DFT results

DFT (PBEsol) gives cubic LaAg$_{7}$O$_{12}$ (Im$\bar{3}$) a volume of 12 Å^3/atom. PET-MAD-S 1.6 (machine-learned potential) predicts that orthorhombic SrPb$_{4}$Se$_{4}$S (Immm) (under biaxial strain of -3% in the (100) plane) has a volume of 28 Å^3/atom. When CuI (F-43m) is measured, the volume is 27.74 Å³/atom (diffraction). PET-MAD-S 1.6 (machine-learned potential) predicts that zinc-blende CuI has a volume of 27 Å^3/atom. DFT (PBEsol) gives orthorhombic Mo$_{3}$RuCN (Imm2) a volume of 12 Å^3/atom. When unstrained Li3Sb (P63/mmc) is measured, the volume is 19.88 Å³/atom (diffraction). DFT-LDA gives α-Li$_{3}$Sb (under biaxial strain of +1.2% in the (0001) plane) a volume of 19 Å^3/atom. hybrid DFT (HSE06) gives AuSn4Sb (R-3m) a volume of 28 Å^3/atom. DFT (PBEsol) predicts that orthorhombic ordered CdS$_{0.75}$Te$_{0.25}$ (Cmmm) has a volume of 22 Å^3/atom. DFT (r2SCAN) gives Cs2NiBrCl5 (I4mm) (-1.2% biaxial strain in the (001) plane) a volume of 30 Å^3/atom.